Calculated properties

Q: What does DFT (LDA) give for ordered CaMg1.75Zn0.25 (Amm2, No. 38) ((001)-plane biaxial strain: +1%)?
A: The volume is 25.3 Å³ per atom.

Q: What does DFT-PBE give for Ga9 La3 Ni2 (Immm, No. 71)?
A: The formation energy is -0.56 eV per atom.

Q: What does DFT-PBEsol give for zinc-blende GaSb (F-43m) (-1.5% uniaxial strain along [111])?
A: The energy relative to the unstrained cell is 1.810 meV/atom and the uniaxial stress, positive in tension is -1.359 GPa.

Task: estimate the DFT-PBEsol result for Bi2 O6 Sn1 Zn1 (R3, No. 146).
Answer: lowest optical phonon at the zone centre (negative if imaginary) 85.87 cm⁻¹, mean electronic relative permittivity 6.092, long-wavelength refractive index (mean over directions) 2.468 and birefringence (extraordinary less ordinary index) -0.096

Task: estimate the PBE+D3(BJ) result for Se8 Sn2 Ti1 Zr1 (P2/m, No. 10) (keeping the ZrTiSn2S8 lattice).
Answer: density of states within about 0.4 eV of the Fermi level 0.277 states/eV per atom

Task: estimate the PET-OMat-S (machine-learned potential) result for B2 Co1 Fe2 Ni1 (Pma2, No. 28).
Answer: formation energy -0.26 eV per atom

Task: estimate the rigid-ion Morse (force field) result for Ba2 O8 Si2 Ti1 (P4bm, No. 100).
Answer: volume 14.7 Å³ per atom
When Ba2 O8 Si2 Ti1 (P4bm) is measured, the volume is 14.57 Å³/atom (diffraction).

Q: What does DFT (LDA) give for TaOSe (Cmmm)?
A: The formation energy is -1.72 eV per atom.

Q: What does DFT (LDA) give for HgZnS2 (P3m1)?
A: The hole mass (harmonic mean over directions) is 0.197 m_e, the shear modulus (Hill average) is 19.08 GPa, the Young's modulus (Hill average) is 52.68 GPa, the elastic constant C11 is 91.04 GPa and the elastic constant C12 is 58.35 GPa.

Q: What does optB88-vdW give for cubic double perovskite Ba2BiTaO6 ((001)-plane biaxial strain: -0.8%)?
A: The calculated band gap is 2.69 eV.
In experiments on Ba2BiTaO6 (R-3), the band gap is 3.2 eV (film, 40 nm, optical absorption).

Task: estimate the DFT-PBEsol result for ordered SnS1.25Se0.75 (Cm, No. 8) ((100)-plane biaxial strain: -1.5%).
Answer: longest distance from S to its first shell of neighbours 2.599 Å and strain normal to the (100) plane 1.290 %

Q: What does DFT-PBEsol give for La1 O12 Sb5 (R-3m, No. 166)?
A: The formation energy is -1.74 eV per atom.

Task: estimate the DFT-PBE result for Al3 In1 P2 Sb2 (R3m, No. 160).
Answer: formation energy -0.27 eV per atom

Task: estimate the DFT-PBE result for C2 K2 Pt1 (P-3m1, No. 164) ([11-20]–[1-100] shear strain: +5.4%).
Answer: mean distance to the nearest neighbour 2.112 Å, shortest distance from Pt to its first shell of neighbours 1.972 Å and longest distance from Pt to its first shell of neighbours 1.972 Å

Task: estimate the PET-OMat-S (machine-learned potential) result for Zn3TlPAs2 (P-6m2).
Answer: volume 22.4 Å³ per atom

Q: What does HSE06+D3(BJ) give for Mg4SnGeSi2N8 (P1) (+1% uniaxial strain along [001])?
A: The calculated smallest direct gap is 4.165 eV.